cubic perovskite PbMoO3 [Pm-3m] / GGA-PBE / volume: 13.0 Å³ per atom
TaWS2Se2 [P3m1, no. 156] / vdW-DF2 (remark: doubtful: it includes the strain energy of another functional's geometry) / formation energy: -0.69 eV per atom
Nb2TaCN2 [P-6m2, no. 187] / MACE-MPA-0 (machine-learned potential) (remark: without LO-TO splitting) / highest zone-center phonon: 489 cm⁻¹
BiCrO3 [R32], -3% uniaxial strain along [0001], other dimensions held / PET-OMat-S (machine-learned potential) / lowest optical phonon at the zone centre (negative if imaginary): 101.6 cm⁻¹
SnSiGe2 [Pm, no. 6] / GGA-PBE / volume: 25.7 Å³ per atom
WTa3C4 [C2/c, no. 15] / MACE-MPA-0 (machine-learned potential) / volume: 11.0 Å³ per atom
PtRh2 [R32, no. 155] / MACE-MPA-0 (machine-learned potential) / bulk modulus: 232 GPa; vs observed: Rh0.66Pt0.33 (fcc solid solution, Fm-3m): bulk modulus = 259 GPa (300 K, synchrotron XRD in diamond anvil cell)
Sc4Sb2O [I4/mmm, no. 139] / MACE-MPA-0 (machine-learned potential) / bulk modulus: 83 GPa